{"formula": "Ca2ZnWN4", "sg": "P2_1/m", "xc": "r²SCAN", "volume [Å³ per atom]": 13.5}
{"formula": "Li5Pd4Zn2Ga7", "sg": "C2/m", "xc": "a learned potential, Reuss's bound at 300 K, on a structure that the potential relaxed and DFT didn't", "Reuss bulk modulus at 300 K by a learned potential [GPa]": 80.9}
{"formula": "Ta3AsSe3", "sg": "P6_3/m", "xc": "GGA-PBEsol", "lowest plasma frequency of any direction [eV]": 1.33, "highest plasma frequency of any direction [eV]": 2.28, "root-mean-square Fermi velocity [10⁵ m/s]": 2.71, "resistivity times mean free path [10⁻¹⁶ Ω m²]": 48.8, "resistivity times mean free path, along the best axis [10⁻¹⁶ Ω m²]": 28.0, "resistivity times mean free path, along the worst axis [10⁻¹⁶ Ω m²]": 77.6}
{"formula": "YBiAl2Se6", "sg": "Pm", "xc": "r²SCAN+rVV10", "volume [Å³ per atom]": 28.2}
{"formula": "NaLi2TaSe4", "sg": "I-42m", "xc": "r²SCAN", "energy of formation [eV per atom]": -1.17}
{"formula": "GaSn2TaO8", "sg": "P2", "xc": "r²SCAN", "density [g/cm³]": 7.57, "energy above competing phases [meV/atom]": 33, "cohesive energy [eV/atom]": 5.58}
{"formula": "PbF2", "sg": "Amm2", "xc": "G0W0 with spin-orbit coupling", "calculated band gap [eV]": 5.69, "experiment": "PbF2 (CaF2 type, Fm-3m): band gap = 5.0 eV (approximate)"}
{"formula": "Y2O2(SO4)", "sg": "C2/c", "xc": "r²SCAN+D4", "net moment [μB per atom]": 0.00}
{"formula": "PrPdCdZn3", "sg": "P-6m2", "xc": "a learned potential, Reuss's bound at 300 K, on a structure that the potential relaxed and DFT didn't", "Reuss bulk modulus at 300 K by a learned potential [GPa]": 84.8}
{"formula": "Sr3TlN", "sg": "P63/mmc", "xc": "r²SCAN+rVV10", "volume [Å³ per atom]": 30.4}
{"formula": "xenotime YPO4", "sg": "I4_1/amd", "case": "temperature: 300", "xc": "Boltzmann equation in r²SCAN", "mean lattice thermal conductivity at 300 K by the Boltzmann equation in r2SCAN [W/(m K)]": 17.26, "experiment": "thermal conductivity = 12.02 W/(m K) (polycrystal, 98% dense, 293 K, from thermal diffusivity and specific heat)"}
{"formula": "Li4LuTaO6", "sg": "Imm2", "xc": "HSE", "calculated least direct gap [eV]": 5.23, "density [g/cm³]": 6.19}
{"formula": "Rb2Hf2O5", "sg": "C2/m", "xc": "r²SCAN", "volume [Å³ per atom]": 19.1}
{"formula": "Cs2TaO3F", "sg": "P1", "xc": "r²SCAN+rVV10", "volume [Å³ per atom]": 18.3}
{"formula": "TlPbAs", "sg": "P-3m1", "xc": "r²SCAN+rVV10", "volume [Å³ per atom]": 29.4}
{"formula": "Sr2CaTeO6", "sg": "P21/c", "xc": "r²SCAN", "density [g/cm³]": 5.23, "energy above competing phases [meV/atom]": -39, "cohesive energy [eV/atom]": 5.12}
{"formula": "MgPtSi", "sg": "Pnma", "xc": "r²SCAN+rVV10", "width of the hyperbolic range of photon energy [eV]": 0.00, "chroma C*": 17, "lightness L*": 80, "redness a*": 0.00, "yellowness b*": 17, "least plasma energy over polarisations [eV]": 3.13}
{"formula": "CrSe", "sg": "Cccm", "xc": "r²SCAN+rVV10", "density-of-states mass of the electrons [mₑ]": 1.33, "electron mass in the lightest direction [mₑ]": 1.00, "electron mass in the heaviest direction [mₑ]": 3.28, "electrons' distance to the next band at their edge [eV]": 0.98, "density-of-states mass of the holes [mₑ]": 1.41, "hole mass in the lightest direction [mₑ]": 0.67}
{"formula": "NaTeO3", "sg": "Ima2", "xc": "r²SCAN", "remark": "without LO-TO splitting", "top optical phonon [cm⁻¹]": 802}
{"formula": "LiSrCo4P4", "sg": "P4/mmm", "xc": "GGA-PBEsol", "energy of formation [eV per atom]": -0.82}
{"formula": "Ba2SbTe2F3", "sg": "Aem2", "xc": "HSE06 with spin-orbit coupling", "spin splitting at the conduction edge in HSE06 [meV]": 157, "share of the conduction edge's spins on one axis in HSE06 [%]": 100, "overall share of the conduction edge's spins on one axis in HSE06 [%]": 100}
{"formula": "SrHg", "sg": "Pm-3m", "xc": "linear response in PBEsol", "electron-phonon coupling λ": 0.36}
{"formula": "LiCu5Al3", "sg": "P-62m", "xc": "r²SCAN", "density [g/cm³]": 5.96, "cohesive energy [eV/atom]": 3.70, "states at Fermi level [per eV per atom]": 0.202}
{"formula": "Lu2CI2", "sg": "R-3m", "xc": "r²SCAN+rVV10", "density [g/cm³]": 8.11, "energy above competing phases [meV/atom]": -56, "cohesive energy [eV/atom]": 5.13}